Computed values

Zn2Gd (Fd-3m) / PET-OMat-S (machine-learned potential) / mean atomic volume 19.6 Å^3/atom
Ti$_2$TaNbNi$_2$Ge$_{10}$ (I4/mmm) / DFT-PBEsol / mean atomic volume 15.5 Å^3/atom
RuBi2O6 (C2/m), +0.8% biaxial strain in the (100) plane / DFT-PBEsol / mean atomic volume 13.2 Å^3/atom
GaCl$_3$ (gallium chloride) (P2$_1$/c), under 8 GPa / rev-vdW-DF2 / mean atomic volume 19.4 Å^3/atom [experiment: GaCl3 (C2/m) at ambient pressure: volume 29.31 Å³/atom (diffraction)]
Mg$_2$PdCu$_3$ (R$\bar{3}$m) / DFT (r2SCAN) / mean atomic volume 14.7 Å^3/atom
Hf$_2$TiPd$_2$Ni$_2$Sb$_4$ (Pm), under 8 GPa / PET-OMat-S (machine-learned potential) / mean atomic volume 18.2 Å^3/atom
Sr$_3$C (Cmme), under 1 GPa / optB88-vdW / mean atomic volume 34.4 Å^3/atom
CF$_4$ (perfluoromethane) (Cmc2$_1$), under 1 GPa / PET-MAD-S 1.6+D3(BJ) (machine-learned potential) / mean atomic volume 11.3 Å^3/atom [experiment: CF4 (C2/c) at ambient pressure: volume 13.32 Å³/atom (diffraction)]
SnTe$_2$ (tin ditelluride) (Pa$\bar{3}$), -3% equibiaxial strain in (111) / PET-OMat-S (machine-learned potential) / mean atomic volume 36.3 Å^3/atom
NiRhAl$_4$ (P3m1) / MS-B86bl / mean atomic volume 14.3 Å^3/atom
WFe$_3$Si$_2$ (P4/mmm), under 3 GPa / SCAN+rVV10 / mean atomic volume 10.8 Å^3/atom
Cr3Si-type V$_3$Pt, +1% equibiaxial strain in (001) / PET-OMat-S (machine-learned potential) / mean atomic volume 14.1 Å^3/atom [experiment: unstrained V3Pt (Pm-3n): volume 13.89 Å³/atom (diffraction)]